Calculated properties

- cubic antiperovskite Ca₃AuN: r2SCAN cell volume per atom 22.2 Å^3/atom [lab value: volume 22.42 Å³/atom (diffraction)]
- (321) Zr₃Rh surface (I4̄2m): r2SCAN specific surface energy 1.76 J/m2
- Mg2MnPd6 (P42/mnm): r2SCAN (remark: the magnetic order is undecided) site magnetic moment (max.) 4.05 μB, J_s 0.39 T, magnitude of the spin polarisation of the Fermi-level density of states 7 %, energy of the lowest non-ferromagnetic order relative to the ferromagnetic state 2 meV per magnetic atom
- NbNi₅Cu₂ (I4/mmm): OFR2 cell volume per atom 11.5 Å^3/atom
- Ba₂V₂O₇ (P1̄): r2SCAN+U shear modulus G 21 GPa, Young's modulus (Y) 56 GPa
- GeSiO4 (I-4): HSE06 calculated direct band gap 6.83 eV
- Gd₃GaO₆ (Cmc2₁): r2SCAN, with HSE06's ε∞ highest phonon frequency at Γ with the non-analytical term correction 679 cm-1, Δn(0) 0.12
- Ba₃Sn₂ (P4₃2₁2): perturbation theory (r2SCAN) electronic relative permittivity ε_el provided to AMSET 18.9